| Compound | Space group | Case | measured | Theory | Remark | Result |
|---|---|---|---|---|---|---|
| Ru5Si3 | Pbam | -1.2% uniaxial strain along [001] | - | PET-OMat-S (machine-learned potential) | - | strain energy Es 1.631 meV atom⁻¹; stress along the uniaxial loading direction (positive for tension) -3.282 GPa |
| yttrium tantalate | P-4m2 | under 5 GPa | YTaO4 (P2/c) at ambient pressure: volume 12.25 Å³/atom (diffraction) | DFT (PBEsol) | - | cell volume per atom 10.9 Å^3/atom |
| Ga16Ni7Tm6 | Fm-3m | - | - | DFT (PBE) | - | cell volume per atom 16.4 Å^3/atom |
| anatase titanium dioxide | I41/amd | - | TiO2 (phase not stated): transverse speed of sound 5.15 km/s (isotropic average); TiO2 (tetragonal): Debye temperature 760 K (single crystal) | DFT (PBEsol) | - | polycrystalline shear wave velocity 3.859 km/s; Debye temperature (elastic) 576.0 K |
| Hf4WC5 | R-3m | - | - | DFT (PBEsol) | - | length of lattice vector a 3.213 Å; unit-cell parameter c 39.42 Å; D_calc 13.54 g cm⁻³; mean NN distance 2.260 Å; minimum first-shell distance around Hf 2.279 Å; maximum first-shell Hf–neighbour separation r_max 2.300 Å |
| CdCuO2 | R3m | - | - | DFT (PBE) | - | D_calc 6.069 g cm⁻³; mean NN distance 2.039 Å; length of lattice vector a 3.406 Å; unit-cell parameter c 16.99 Å; avg. NN distance at the Cu site (4 neighbors) 2.015 Å |
| Al8Cu3Rh | C2 | (001) in-plane biaxial strain of +2.4%, no out-of-plane cell relaxation | - | MACE-MPA-0 (machine-learned potential) | - | strain energy Es 13.57 meV atom⁻¹; average in-plane normal stress (+ tensile, − compressive) 5.604 GPa |
| C | Fd-3m | - | bulk modulus 443 GPa (diamond, 298 K) | PBE+D3(BJ) | - | bulk modulus B 441 GPa |
| PtHf4Si3 | Pm | - | - | DFT (PBE) | - | avg. NN distance at the Hf site (7 neighbors) 2.805 Å |
| ordered Al0.5Ga0.5VSe4 | C2 | +1.5% (001) biaxial strain | - | CHGNet 0.3.0 (machine-learned potential) | - | cell volume per atom 29.2 Å^3/atom |
| YScAlN3 | I4mm | - | - | DFT (PBE) | - | length of lattice vector a 3.268 Å; unit-cell parameter c 13.49 Å; D_calc 4.676 g cm⁻³; mean NN distance 2.069 Å |
| AsGaSe2Te | R3m | - | - | PET-MAD-S 1.6 (machine-learned potential) | doubtful: it includes the strain energy of another functional's geometry | ΔHf -0.27 eV atom⁻¹ |